HSE06+D3 gives C2HgN2S2 [P21/c] a V/N of 20.4 Å³ per atom. In experiments on C2HgN2S2 (C2/m), the volume is 20.12 Å³/atom (diffraction).
DFT-r2SCAN gives In2P2S2Te5Se [P1] a V/N of 32.8 Å³ per atom.
DFT-r2SCAN predicts that ordered InP0.75As0.25 [R-3m] has a V/N of 21.3 Å³ per atom.
DFT-HSE06 gives Co4CuFeSc2C2 [I4/mmm] (pressure: 8 GPa) a V/N of 10.6 Å³ per atom.